DFT results

## SnK2As2 (Ibam, No. 72)
SCAN results
remark: doubtful: it includes the strain energy of another functional's geometry
formation energy: -0.5 eV atom⁻¹

## TiO2 (Fd-3m)
MACE-MPA-0 (machine-learned potential) results
formation energy: -3.2 eV atom⁻¹
experiment: TiO2 (phase not stated): formation enthalpy -938.7 kJ/mol (298 K)

## FeCoLa2O6 (P4/mmm, No. 123)
PBE results
formation energy: -2.3 eV atom⁻¹

## EuH2 (Fm-3m)
r2SCAN results
remark: doubtful: it includes the strain energy of another functional's geometry
formation energy: -0.7 eV atom⁻¹

## GeS2 (P42/mnm)
PBE results
remark: doubtful: it includes the strain energy of another functional's geometry
formation energy: 0.0 eV atom⁻¹
experiment: GeS2 (P21/c): formation enthalpy -125 kJ/mol (at 298 K, by fluorine bomb calorimetry)

## ZnCuTe2 (Pmc21, No. 26)
PBE results
formation energy: -0.2 eV atom⁻¹

## La2FeAlO6 (Pmmm)
vdW-DF-C09 results
remark: doubtful: it includes the strain energy of another functional's geometry
formation energy: -3.2 eV atom⁻¹

## Zr2HfSr3O9 (Cmmm, No. 65)
SevenNet-0 (machine-learned potential) results
formation energy: -3.3 eV atom⁻¹

## Zr2CaBaO6 (P4/mmm, No. 123)
PBE results
formation energy: -3.2 eV atom⁻¹

## Mo2Zr2Si3Ge (Pm, No. 6)
revPBE results
remark: doubtful: it includes the strain energy of another functional's geometry
formation energy: -0.3 eV atom⁻¹

## PbSi3C3Sn (R3m, No. 160)
PBE results
remark: doubtful: it includes the strain energy of another functional's geometry
formation energy: 0.0 eV atom⁻¹

## Zr2Pb2SSe5 (Amm2, No. 38)
SevenNet-l3i5 (machine-learned potential) results
formation energy: -0.9 eV atom⁻¹

## AlGaAsSb (Pmm2, No. 25)
PW91 results
formation energy: -0.3 eV atom⁻¹

## GaAlO3 (R3)
PBE results
formation energy: -2.4 eV atom⁻¹

## CaH2GeO4 (I-42d)
SevenNet-l3i5 (machine-learned potential) results
formation energy: -1.8 eV atom⁻¹

## tetragonal TiBaO3 (P4mm, No. 99)
PW91 results
formation energy: -3.2 eV atom⁻¹
experiment: formation enthalpy -1660 kJ/mol, or -3.441 eV/atom (298 K, Barin's thermochemical tables)

## Pt3SnSSe7 (Pm, No. 6)
PBE results
remark: doubtful: it includes the strain energy of another functional's geometry
formation energy: -0.3 eV atom⁻¹

## ZnHgSSe (P3m1, No. 156)
PBEsol results
formation energy: -0.4 eV atom⁻¹

## RuB2 (Fddd, No. 70)
PBEsol results
remark: doubtful: it includes the strain energy of another functional's geometry
formation energy: -0.2 eV atom⁻¹

## TeSbBr (P-6m2, No. 187)
PET-MAD-S 1.6 (machine-learned potential) results
remark: doubtful: it includes the strain energy of another functional's geometry
formation energy: 0.1 eV atom⁻¹

## K3SbNb2O9 (P4/mmm)
SevenNet-0 (machine-learned potential) results
formation energy: -2.2 eV atom⁻¹

## HfMoN2 (C2/m)
PBEsol results
formation energy: -1.1 eV atom⁻¹

## In2Pt10CTe (Pmmm, No. 47)
SevenNet-l3i5 (machine-learned potential) results
formation energy: 0.0 eV atom⁻¹

## NbW2TiO8 (Cmm2, No. 35)
WC results
remark: doubtful: it includes the strain energy of another functional's geometry
formation energy: -2.4 eV atom⁻¹

## Al6Cu6Gd (Immm, No. 71)
PBE+U results
formation energy: -0.3 eV atom⁻¹

## zinc-blende NbN
r2SCAN results
remark: doubtful: it includes the strain energy of another functional's geometry
formation energy: -0.9 eV atom⁻¹
experiment: NbN (phase not stated): formation enthalpy -1.225 eV/atom (298.15 K)

## SnCuP2 (I-42d, No. 122)
PBE results
formation energy: 0.0 eV atom⁻¹

## ZrWTe8 (P422)
PBE results
remark: doubtful: it includes the strain energy of another functional's geometry
formation energy: -0.3 eV atom⁻¹

## Al9Ta2Ti (Fmmm, No. 69)
vdW-DF-C09 results
remark: doubtful: it includes the strain energy of another functional's geometry
formation energy: -0.3 eV atom⁻¹

## Pb2CuCdO4 (P4/mmm)
PBE results
formation energy: -0.7 eV atom⁻¹

## CdSnO2 (P4mm, No. 99)
PBE+D3(BJ) results
formation energy: -1.0 eV atom⁻¹

## Ga2Cu (Fm-3m)
PBEsol results
formation energy: -0.1 eV atom⁻¹